DFT results

L12 CrPd3 (Pm-3m) | DFT (r2SCAN) (remark: not the ground state; without LO-TO splitting) | maximum zone-center phonon frequency (no LO-TO splitting) 218 cm^-1
trigonal Ni$_{3}$Co$_{2}$Cu (P-3m1), keeping the Ti$_{3}$Co$_{2}$Cu lattice | DFT (PBEsol) (remark: without LO-TO splitting) | maximum zone-center phonon frequency (no LO-TO splitting) 175 cm^-1
SrFeIrP2 (I-4m2) | MACE-MPA-0 (machine-learned potential) (remark: without LO-TO splitting) | maximum zone-center phonon frequency (no LO-TO splitting) 332 cm^-1
monoclinic CsSnF$_{2}$Br (Cm) | PBEsol+D3(BJ) (remark: without LO-TO splitting) | maximum zone-center phonon frequency (no LO-TO splitting) 380 cm^-1
tetragonal SrHN (I4mm) | DFT (PBEsol) (remark: without LO-TO splitting) | maximum zone-center phonon frequency (no LO-TO splitting) 3229 cm^-1
Na2SnMg2Te4 (C2/m) | DFT (PBEsol) (remark: without LO-TO splitting) | maximum zone-center phonon frequency (no LO-TO splitting) 295 cm^-1
rhombohedral SnGeBi$_{2}$Se$_{5}$ (R3m) | r²SCAN+rVV10 (remark: without LO-TO splitting) | maximum zone-center phonon frequency (no LO-TO splitting) 201 cm^-1
tetragonal LaRh$_{2}$GeP (I4mm) | DFT (PBEsol) (remark: without LO-TO splitting) | maximum zone-center phonon frequency (no LO-TO splitting) 318 cm^-1
chalcopyrite silver thiogallate, under uniaxial strain of +1.5% in the [001] direction | hybrid DFT (HSE06) (remark: without LO-TO splitting) | maximum zone-center phonon frequency (no LO-TO splitting) 359 cm^-1 [observed: unstrained AgGaS2 (I-42d): highest zone-centre phonon 368 cm⁻¹ (a transverse E mode)]
Y2B (R-3m) | DFT (PBEsol) (remark: without LO-TO splitting) | maximum zone-center phonon frequency (no LO-TO splitting) 437 cm^-1
trigonal PbSi$_{2}$CGe$_{2}$ (P3m1), +3% (11-20) biaxial strain, out-of-plane dimension fixed | DFT (PBEsol) (remark: without LO-TO splitting) | maximum zone-center phonon frequency (no LO-TO splitting) 681 cm^-1
CoTe5 (P2/m), at 3 GPa | HISS (remark: without LO-TO splitting) | maximum zone-center phonon frequency (no LO-TO splitting) 248 cm^-1